Compound, Symmetry, System, Method, Remark, Result, measured
α-GeTe, -, (0001) plane strained biaxially by -2.4%, DFT-PBEsol, -, volume 25.5 Å³/atom, unstrained GeTe (Fm-3m): volume 27.27 Å³/atom (diffraction)
trigonal gallium aluminum phosphide (Ga7AlP8), P3m1, -, HSE06@PBE, -, calculated band gap 2.13 eV, -
trigonal NbWCN, P3m1, (0001) plane strained biaxially by +1.2%, DFT-PBE, -, strain normal to the (0001) plane -0.526 %, -
TiAlN2, P3m1, -, DFT-PBE, -, density of states within about 0.2 eV of the Fermi level 0.214 states/eV per atom, -
Na3MnCPO7, P21/m, +2% uniaxial strain along [001], DFT-PBEsol, -, "largest spin moment on one atom 4.474 μB; energy relative to the unstrained cell 1.388 meV/atom; uniaxial stress, positive in tension 1.949 GPa", -
rhombohedral lead zirconium niobium oxide (Pb2ZrNbO6), R3m, -, revPBE, -, density of states within about 0.2 eV of the Fermi level 0.337 states/eV per atom, -
cubic SrRuO3, Pm-3m, pressure: 5 GPa, DFT-PBE, -, largest spin moment on one atom 1.049 μB, "SrRuO3 (Pnma) at ambient pressure: ordered moment 1.4 μB (for Ru, neutron powder diffraction)"
monoclinic hafnium zirconium nitride (HfZrN2), C2/m, (010) plane strained biaxially by +0.8%, DFT-PBEsol, -, longest distance from Zr to its first shell of neighbours 2.310 Å; strain normal to the (010) plane -0.533 %, -
ScNbN2O, Cmmm, -1% uniaxial strain along [010], PET-OMAD-S (machine-learned potential), -, "energy relative to the unstrained cell 0.701 meV/atom; uniaxial stress, positive in tension -1.314 GPa", -
AgBiS2, R-3m, +2.4% uniaxial strain along [11-20], DFT-PBEsol, without LO-TO splitting, highest zone-center phonon frequency 249 cm-1, -
In5P3As2, R3m, +0.5% uniaxial strain along [0001], DFT-PBEsol, -, volume 26.6 Å³/atom, -
orthorhombic Ta2Nb2C2TeS, Pmm2, uniaxially strained by +3% along [010], DFT-PBE, -, longest distance from C to its first shell of neighbours 2.401 Å; mean transverse strain -0.939 %, -
cubic yttrium indium nitride (YIn3N4), Pm-3m, -, DFT-PBE, -, bulk modulus 153 GPa, -
MnBiSbSe4, -, two-dimensional (2D) nanosheet, SCAN, -, electron affinity 4.72 eV, -
CrPbO4, Cmmm, +0.5% biaxial strain in the (001) plane, DFT-PBEsol, -, volume 11.8 Å³/atom, unstrained CrPbO4 (P21/c): volume 14.67 Å³/atom (diffraction)
trigonal potassium aluminum molybdenum oxide (KAlMo2O8), P-3m1, (0001) plane strained biaxially by -2.4%, DFT-PBE, doubtful, mean electron effective mass 3.31 m_e, -
monoclinic tantalum niobium selenide (Ta3NbSe10), Pm, -, DFT-PBEsol, -, mean distance from the Se site to its first shell of neighbours 2.532 Å, -
tetragonal WRhCo2 intermetallic, P4/mmm, -, DFT-PBE, -, volume 12.6 Å³/atom, -
trigonal indium gallium antimonide (InGaSb2), P3m1, (0001) plane strained biaxially by -1%, PW91, -, volume 32.4 Å³/atom, -
PdO, P63mc, -, DFT-r2SCAN, -, volume 12.3 Å³/atom, PdO (P42/mmc): volume 12.23 Å³/atom (diffraction)
trigonal MoReS3Se, P3m1, "ε_biax = +3% in the (0001) plane, all other strains zero", optB88-vdW, -, density of states within about 0.2 eV of the Fermi level 0.593 states/eV per atom, -
hexagonal diamond Si, P6_3/mmc, (10-10) plane strained biaxially by +1%, spline MEAM (force field), without LO-TO splitting, highest zone-center phonon frequency 487 cm-1, "unstrained Si (4-layer polytype, P63/mmc): highest zone-centre phonon 516 cm⁻¹ (powder, Raman at room temperature)"
trigonal aluminum scandium nitride (AlSc2N3), P-3m1, -, DFT-PBEsol, -, density 4.296 g/cm³; mean distance to the nearest neighbour 2.155 Å; lattice constant a 3.078 Å; lattice constant c 7.485 Å; mean distance from the Al site to its 6 nearest neighbours 2.103 Å, -
tetragonal Cu4Cl3Br, P4/mmm, -, DFT-PBEsol, doubtful, density of states within about 0.2 eV of the Fermi level 0.042 states/eV per atom, -
trigonal Cd4Zn2SSe5, P3m1, -, HSE06@PBE, -, calculated band gap 1.50 eV, -
hexagonal LaAg5 intermetallic, P6/mmm, -, AM05, -, lowest optical phonon at the zone centre (negative if imaginary) 20.66 cm⁻¹, -
hexagonal hafnium niobium nitride (HfNbN2), P-6m2, -, MACE-MPA-0 (machine-learned potential), without LO-TO splitting, highest zone-center phonon frequency 542 cm-1, -
monoclinic zirconium titanium cobalt silicide (ZrTi2CoSi4), Pm, -, PET-OMat-S (machine-learned potential), -, bulk modulus 135 GPa, -
cubic NiHf2 intermetallic, Fm-3m, -, DFT (LDA), doubtful, density of states within about 0.2 eV of the Fermi level 1.486 states/eV per atom, -
MnGa2Se4, I-42m, -1.6% biaxial strain in the (001) plane, DFT-PBE, -, calculated band gap 0.61 eV, "unstrained MnGa2Se4 (defective chalcopyrite, I-4): band gap 2.67 eV (single crystal, 0 K, temperature-dependent optical absorption)"
orthorhombic ZrMoPCl, Pmm2, -, PBE+D3(BJ), -, density 6.270 g/cm³; mean distance to the nearest neighbour 2.521 Å; lattice constant a 3.213 Å; lattice constant b 3.442 Å; lattice constant c 6.073 Å; mean distance from the Cl site to its 4 nearest neighbours 2.653 Å, -
hexagonal SiP2O7, P6_3/m, initialized in the P63 phase, MACE-MPA-0+D3(BJ) (machine-learned potential), -, energy relative to the P63/m structure 0.00 meV/atom, -